DFT results

## Sr4Cu2O7 (P21/c, monoclinic)
r²SCAN+rVV10 results
modulus of rigidity: 63 GPa
E: 159 GPa

## gamma-boron
HSE06 hybrid DFT results
atomic volume: 6.9 Å^3/atom
measured: B (R-3m): volume = 7.87 Å³/atom (diffraction)

## Ba8CrZn7As8F8 (I-4m2)
r²SCANh results
density ρ: 5.70 g/cc
energy above the convex hull of competing phases: 8 meV atom⁻¹

## ZnAlAsSe (Pmn21, orthorhombic)
HSE06 hybrid DFT results
calculated bandgap: 2.55 eV